{"compound": "wurtzite GeSi", "space_group": "P63mc", "method": "HSE06", "theoretical electronic band gap [eV]": 1.0, "measured": "Si0.5Ge0.5 (alloy, amorphous): optical gap 1.43 eV (film, hydrogenated a-Si,Ge:H, about 50 at.% Ge, magnetron sputtered, Tauc plot)"}
{"compound": "Bi2NiFeO6", "space_group": "Pc", "method": "r2SCAN+U", "energy relative to the most stable decomposition products [meV per atom]": 74}
{"compound": "orthorhombic YGe3", "space_group": "Cmcm", "method": "r2SCAN", "magnetic moment [Bohr magnetons per atom]": 0.0}
{"compound": "tetragonal V5C2N3", "space_group": "I4/mmm", "method": "r2SCAN", "modulus of elasticity in shear [GPa]": 190, "modulus of elasticity [GPa]": 468}
{"compound": "tetragonal CrNbVO6", "space_group": "P-421m", "method": "r2SCAN+U", "volumetric mass density [g/cc]": 5.12, "energy relative to the most stable decomposition products [meV per atom]": 8}
{"compound": "monoclinic dicalcium magnesium disilicate", "space_group": "P21/c", "method": "r2SCAN", "magnetic moment [Bohr magnetons per atom]": 0.0}
{"compound": "monoclinic Zr3Nb2N6", "space_group": "C2/m", "method": "r2SCAN", "atomic volume [Å^3/atom]": 12}
{"compound": "CoFeCrO4", "space_group": "Imma", "method": "r2SCAN+U", "max. atomic moment [μB]": 3.99, "volume magnetization μ0M [T]": 0.31, "lowest energy among non-FM spin configurations, referenced to FM [meV per magnetic atom]": -75.1, "measured": "CoFeCrO4 (spinel, Fd-3m): saturation moment per atom 0.143 μB"}
{"compound": "KYMgCl6", "space_group": "P312", "method": "r2SCANh", "theoretical electronic band gap [eV]": 5.9}
{"compound": "Li2Pd2Sn", "space_group": "R3m", "system": "compare: mixture", "method": "PBE", "PBE-optimized volume [Å^3/atom]": 15.79, "formation energy (DFT-PBE) [eV atom⁻¹]": -0.573}
{"compound": "trigonal CuFe2O6", "space_group": "P312", "method": "r2SCAN", "atomic volume [Å^3/atom]": 9}
{"compound": "Ba2CoSbO6", "space_group": "I4/mmm", "method": "r2SCAN+U", "volumetric mass density [g/cc]": 6.85}
{"compound": "trigonal AgMnSbBr6", "space_group": "P312", "method": "r2SCAN+U+rVV10", "remark": "the magnetic order is undecided", "max. atomic moment [μB]": 4.57, "volume magnetization μ0M [T]": 0.00, "lowest energy among non-FM spin configurations, referenced to FM [meV per magnetic atom]": 0.0}
{"compound": "zircon-type yttrium orthovanadate", "method": "r2SCAN", "theoretical electronic band gap [eV]": 3.3, "measured": "band gap 3.5 eV (host of activated phosphor)"}
{"compound": "orthorhombic silver tetrathiophosphate", "space_group": "Pmn21", "method": "r2SCANh", "formation enthalpy [eV atom⁻¹]": -0.3}
{"compound": "orthorhombic GeP2S", "space_group": "Pmn21", "method": "r2SCAN+rVV10", "volumetric mass density [g/cc]": 3.26, "energy relative to the most stable decomposition products [meV per atom]": 63, "crystal binding energy relative to isolated atoms [eV atom⁻¹]": 3.67}
{"compound": "monoclinic CrP2O7", "space_group": "P21", "method": "r2SCAN+rVV10", "lowest energy among non-FM spin configurations, referenced to FM [meV per magnetic atom]": 6}
{"compound": "AlTeBr", "space_group": "P21/c", "method": "G₀W₀@r2SCAN (with r2SCAN's spin-orbit coupling added)", "smallest direct bandgap in single-shot GW (G₀W₀) with spin–orbit effects [eV]": 4.31, "theoretical direct QP gap minus fundamental QP gap (G_0W_0, SOC included) [eV]": 0.00}
{"compound": "EuLu2ZnAl2", "space_group": "I4/mmm", "method": "r2SCAN", "compression modulus [GPa]": 56}
{"compound": "monoclinic MgNi2Se4", "space_group": "C2/m", "method": "r2SCAN+rVV10", "atomic volume [Å^3/atom]": 19}
{"compound": "Sr2Ca3Al3", "space_group": "I4cm", "method": "r2SCAN", "magnetic moment [Bohr magnetons per atom]": 0.0}
{"compound": "beta-copper thiocyanate", "space_group": "P63mc", "method": "r2SCAN+D4", "atomic volume [Å^3/atom]": 17, "measured": "CuSCN (Pbca): volume 16.53 Å³/atom (diffraction)"}
{"compound": "ThCo5", "space_group": "P6/mmm", "system": "double counting: fixed, kelvin: 600", "method": "PBEsol+DMFT at 600 K with a fixed double counting, paramagnetic", "DMFT bandgap Eg in the PM phase [eV]": 0.0, "DMFT mass enhancement 1/Z": 1.9, "linear specific-heat coefficient γ (DMFT, per f.u.) [mJ/(mol K²)]": 71.2, "largest long-lived local moment along one axis in paramagnetic DMFT [μB]": 0.6, "largest instantaneous local magnetic moment along one axis from DMFT [μB]": 1.56}
{"compound": "rhombohedral Li4SrAs2", "space_group": "R-3m", "method": "DD-r2SCANH with spin-orbit coupling", "theoretical electronic band gap [eV]": 1.8}